First-principles data

Calculations on KSrP [F-43m, cubic] with LDA yield a lowest zone-center optical phonon frequency (negative if imaginary) of 136.2 1/cm.

With r2SCAN+SOC, we obtain for ScPt2Sn [I4/mmm, tetragonal] a calculated VBM–CBM gap of 0.0 eV.

Calculations on In2AlGaSe4 [C2, monoclinic] with r²SCAN yield an average electron effective mass of 0.30 m_e.

Calculations on C15 NbCr2 [Fd-3m, cubic] (+1.6% [001] uniaxial strain) with AM05 yield a calculated VBM–CBM gap of 0.0 eV.

With r²SCAN, we obtain for GaAl2P2Sb [Imm2, orthorhombic] (lattice fixed to that of GaAl2P2As) a mean NN distance of 2.367 Å and an average Sb-site bond length (4 nearest neighbors) of 2.530 Å.

Calculations on ZnGa2SiAs4 [I-42m, tetragonal] (+2% biaxial strain parallel to (100)) with PBEsol (remark: without LO-TO splitting) yield a top zone-centre optical mode of 368 1/cm.

Calculations on PbSi3 [Fmm2, orthorhombic] with PBEsol yield a DOS within ~0.2 eV of EF of 0.073 states/eV per atom, a G_VRH of 29.04 GPa, a polycrystalline Young's modulus (Hill) of 75.19 GPa, a Hill-averaged Poisson ratio of 0.295, a speed of sound (longitudinal, polycrystalline) of 4.590 km s⁻¹ and a vt (polycrystal) of 2.477 km s⁻¹.

Calculations on SnPbSeTe [C2, monoclinic] with WC yield an enthalpy of mixing ΔH_mix from the Pmm2 end members Pb2SeTe and Sn2SeTe of 2.471 meV per atom.

With HSE06, we obtain for LiIn2AsS2 [I-4m2, tetragonal] a calculated VBM–CBM gap of 1.6 eV.

With PET-MAD-S 1.6 (machine-learned potential), we obtain for Cu2HgSiSe2Te2 [Fmm2, orthorhombic] a lowest zone-center optical phonon frequency (negative if imaginary) of 31.75 1/cm.

With LDA, we obtain for TiV2S4Se2 [P-3m1, trigonal] (lattice fixed to that of TiSn2S4Se2) a calculated VBM–CBM gap of 0.0 eV.

With MACE-MPA-0 (machine-learned potential), we obtain for HgIn4As4S [R3m, rhombohedral] an E_f of -0.2 eV atom⁻¹.

Calculations on SiZr2TiO8 [Cmm2, orthorhombic] with vdW-DF-cx (remark: doubtful: it includes the strain energy of another functional's geometry) yield an E_f of -3.2 eV atom⁻¹.

Calculations on MoRu3Si4 [R3, rhombohedral] with WC yield a DOS within ~0.2 eV of EF of 0.629 states/eV per atom.

Calculations on zirconium molybdate [C2/m, monoclinic] (+2.25% [100]/[010] shear strain) with LDA yield a calculated smallest direct gap of 3.019 eV.

With r²SCAN, we obtain for Ti2MoSb [P4/mmm, tetragonal] a phonon contribution to the basal-plane electrical resistivity at 300 K of 39.10 micro-ohm cm, an e-ph resistivity at 300 K (I ∥ c) of 23.27 micro-ohm cm, an electron-phonon interaction constant lambda of 0.445 and an electronic mean free path at T = 300 K of 4.345 nm.

With HSE06@PBE, we obtain for ZnAl2Te4 [I-4] (on the lattice of CdAl2Te4) a calculated smallest direct gap of 2.263 eV.

Calculations on VIr2Rh [P4/mmm, tetragonal] (+2% biaxial strain parallel to (110)) with r2SCAN+SOC yield a DOS within ~0.2 eV of EF of 0.525 states/eV per atom, a mean Fermi velocity ⟨vF⟩ of 4.806 10⁵ m/s, an E_strain of 22.87 meV per atom and a mean in-plane stress σ∥ (positive = tensile) of 12.86 GPa.

With rVV10, we obtain for rhombohedral ZIS [R3m, rhombohedral] (+0.5% biaxial strain parallel to (0001)) a cell volume per atom of 24 Å³ per atom. When unstrained ZnIn2S4 (R3m) is measured, the volume is 22.65 Å³/atom (diffraction).

Calculations on TiWS2Te2 [P-6m2, hexagonal] (-1% [11-20] uniaxial strain) with r2SCAN+rVV10 yield a lowest zone-center optical phonon frequency (negative if imaginary) of 27.13 1/cm.

Calculations on Au6Pd [P4/mmm, tetragonal] with SOGGA yield an E_f of 0.0 eV atom⁻¹.

Calculations on selenium dioxide [Ima2, orthorhombic] with ωB97X yield a calculated VBM–CBM gap of 8.9 eV.

Calculations on dreyerite (BVO) (+2.25% biaxial strain parallel to (001)) with HSE06 yield a cell volume per atom of 15 Å³ per atom. As measured, unstrained BiVO4 (I41/amd) has a volume of 14.63 Å³/atom (diffraction).

With HSE06, we obtain for Al2Sn2Se3S [Fmm2, orthorhombic] (-1.5% [010] uniaxial strain) a calculated VBM–CBM gap of 0.0 eV.